Computed values

| Crystal | Space group | Case | Theory | Result | lab value |
|---|---|---|---|---|---|
| Cs3UAs2 | Ibam | - | the learned potential PET-OMATPES, at its own relaxed structure and not DFT's | mean atomic volume of the MLFF-optimized structure 45.41 Å³/atom; E_f (MLIP energies, MLIP-relaxed geometries) -0.646 eV per atom; MLIP energy above competing phases (MLIP-relaxed structures) 16 meV per atom | - |
| LaCrSe3 | Pnma | - | GGA-PBE | computed VBM–CBM gap 0.15 eV | - |
| CaRh2B2 | Fddd | - | GGA-PBE | magnetic moment per atom 0.00 Bohr magnetons per atom | - |
| BaZn8 | Fm-3m | - | r²SCAN | volume 18.7 Å³/atom | - |
| Ba3GeO5 | I4/mcm | spin polarisation off | r²SCAN | ρ_calc 6.02 g cm⁻³; E_coh 5.42 eV per atom | Ba3GeO5 (tetragonal): density = 5.79 g/cm³ |
| Cs2PdCl4 | I4/mmm | - | HSEsol | ΔHf -1.60 eV per atom | - |
| ScAl2SbTe6 | Pm | - | HSE06 | computed minimum direct energy gap 1.22 eV | - |
| Mo3As2 | P4/m | - | r²SCAN | ρ_calc 9.25 g cm⁻³; formation energy with respect to competing phases 152 meV per atom; E_coh 4.66 eV per atom; electronic DOS g(EF) 0.69 per eV per atom | - |
| Mg(OH)2 | P31m | - | r²SCAN+rVV10 | ρ_calc 2.55 g cm⁻³; E_coh 4.28 eV per atom | Mg(OH)2 (P-3m1): cohesive energy = 2007 kJ/mol (standard enthalpy of atomization); Mg(OH)2 (brucite, P-3m1): density = 2.39 g/cm³ (given as specific gravity) |
| CeNiP | P63/mmc | - | r²SCAN | ΔHf -1.27 eV per atom | - |
| KTlF4 | P2/c | - | DD-r²SCANH with spin-orbit coupling | computed VBM–CBM gap 6.86 eV | - |
| Ba7Cu3H17 | P63mc | - | r²SCAN | ΔHf -0.52 eV per atom | - |
| YHfO2N | Cm | - | r²SCAN | magnetic moment per atom 0.00 Bohr magnetons per atom | - |
| NaSiH3 | R3m | - | HSE06 | computed minimum direct energy gap 4.01 eV | - |
| AgTaSe3 | Cmcm | - | r²SCAN+D4 | ρ_calc 8.27 g cm⁻³; formation energy with respect to competing phases 16 meV per atom; electronic DOS g(EF) 0.03 per eV per atom | - |
| KLiSe | P4/nmm | - | r²SCAN+rVV10 | magnetic moment per atom 0.00 Bohr magnetons per atom | - |
| CsInP2 | P-421m | - | HSE06 | computed VBM–CBM gap 2.12 eV | - |
| pseudobrookite-type Sc2TiO5 | - | - | r²SCAN | ΔHf -3.66 eV per atom | - |
| Cr2OsN4 | Fd-3m | - | r²SCAN | volume 10.3 Å³/atom | - |
| NiAs-type CoSb | - | - | GGA-PBE | magnetic moment per atom 0.00 Bohr magnetons per atom | - |
| LiBaAgS2 | I-4m2 | - | HSE06 | volume 21.6 Å³/atom | - |
| NH4VHCl2 | P21/m | - | r²SCAN | ΔHf -0.73 eV per atom | - |
| Li3NiFe5F18 | P321 | - | r²SCAN+U | ρ_calc 3.85 g cm⁻³ | - |
| C15 LaFe2 | Fd-3m | - | r²SCAN | magnetic moment per atom 1.37 Bohr magnetons per atom | - |
| GdAlF6 | Fm-3m | - | r²SCAN | magnetic moment per atom 0.88 Bohr magnetons per atom | - |
| BaSrMgWO6 | F-43m | - | r²SCAN | ρ_calc 6.82 g cm⁻³; formation energy with respect to competing phases 11 meV per atom; E_coh 6.06 eV per atom | - |
| Li2Mn4Se5 | I-4 | - | r²SCAN+rVV10 | largest atomic magnetic moment 4.24 μ_B; saturation magnetic polarisation Js 0.00 T; E(lowest non-FM order) − E(FM) -119 meV per magnetic atom | - |
| LiBaAsP6 | P21/m | - | an optimally tuned hybrid (PBE-based, with a spin-orbit correction) | computed band gap indirectness (E_dir − Eg) from the optimally tuned hybrid 0.02 eV | - |
| TaOI2 | C2/m | - | DD-r²SCANH with spin-orbit coupling | computed VBM–CBM gap 2.01 eV | - |
| Sr2V2O7 | C2/m | - | r²SCAN | ρ_calc 3.57 g cm⁻³; formation energy with respect to competing phases 26 meV per atom; E_coh 5.99 eV per atom | - |
| KAlF4 | P4/mmm | - | r²SCAN | volume 13.5 Å³/atom | KAlF4 (P4/mbm): volume = 13.05 Å³/atom (diffraction) |
| LiH2AsO4 | P1 | - | r²SCAN+rVV10 | ΔHf -1.46 eV per atom | - |